Compound & Space group & System & Functional & Remark & Theoretical band gap [eV] & experimental value \\
\hline
FeCl₄ & I-42m & - & HSE06+D3(BJ) & - & 0.00 & - \\
C₁₂H₁₄MnN₄O₁₄ & P-1 & at 1 GPa & HSE & - & 0.68 & - \\
alpha-Mg₂C₃ & - & +1% biaxial strain in the (001) plane & r2SCANh & - & 2.42 & - \\
GaBr₂ & C2/m & at 3 GPa & evGW0@PBEsol & - & 4.23 & - \\
A15 V₃Si & - & +1% uniaxial strain along [110] & WC & - & 0.00 & unstrained V3Si (Pm-3n): band gap = 0 eV (a metal, no gap) \\
MoWSb3 & Cm & at 4 GPa & SOGGA11 & - & 0.00 & - \\
cubic ZnO₂ & - & -3% uniaxial strain along [111] & r²SCAN & - & 2.77 & ZnO2 (Pa-3): band gap = 4.5 eV (nanostructure, optical measurement) \\
Sc₃CoAl₃Ge₂ & P-62m & - & HSE & - & 0.00 & - \\
LaPtInO6 & P312 & - & r²SCAN & - & 0.00 & - \\
Ta₄ReWMnFe & Pmm2 & - & HSE & - & 0.00 & - \\
Pb3S2Te & P-3m1 & - & GW (G0W0 from HSE06) & - & 0.88 & - \\
Ga₄AlSb₅ & Cm & - & GGA-PBEsol & doubtful: it relaxed to a cell whose proportions differ from the given one's by over 8% & 0.13 & Al0.2Ga0.8Sb (alloy, F-43m): band gap = 0.94 eV (300 K, cast ingot, p-type 8.6e17 to 2.8e18 cm-3, optical) \\